DFT results

Within DSH, germanium dioxide (I4/m, tetragonal) is found to have a calculated band gap of 6.91 eV. In the lab, GeO2 (rutile, P42/mnm) shows a band gap of 4.6 eV (single crystal, spectroscopic ellipsometry).
Within HSE06, CdSnAsSb (R3m, rhombohedral) (uniaxial [0001] strain of +4.5%) is found to have a calculated band gap of 0.00 eV.
Within HSE06, Zn2Ge2P2SbAs (P1, triclinic) is found to have a calculated band gap of 1.22 eV.
CdGaSbSe (R3m, rhombohedral) (ε_biax = -3% in the (0001) plane) was studied in HSE06, where its calculated band gap equals 0.80 eV.
lead metatantalate (P4/mmm, tetragonal) (uniaxial [001] strain of +0.75%) was studied in PBEsol, where its calculated band gap equals 2.15 eV.
Within AM05, Na2TlPSe4 (I-42m, tetragonal) (under an applied pressure of 4 GPa) is found to have a calculated band gap of 1.79 eV.
Within LDA, LiGeNO (Pmmn) is found to have a calculated band gap of 2.01 eV.
Within r2SCANh, La2Zn2AsSbO2 (P4mm, tetragonal) (ε_biax = +1.6% in the (001) plane) is found to have a calculated band gap of 0.94 eV.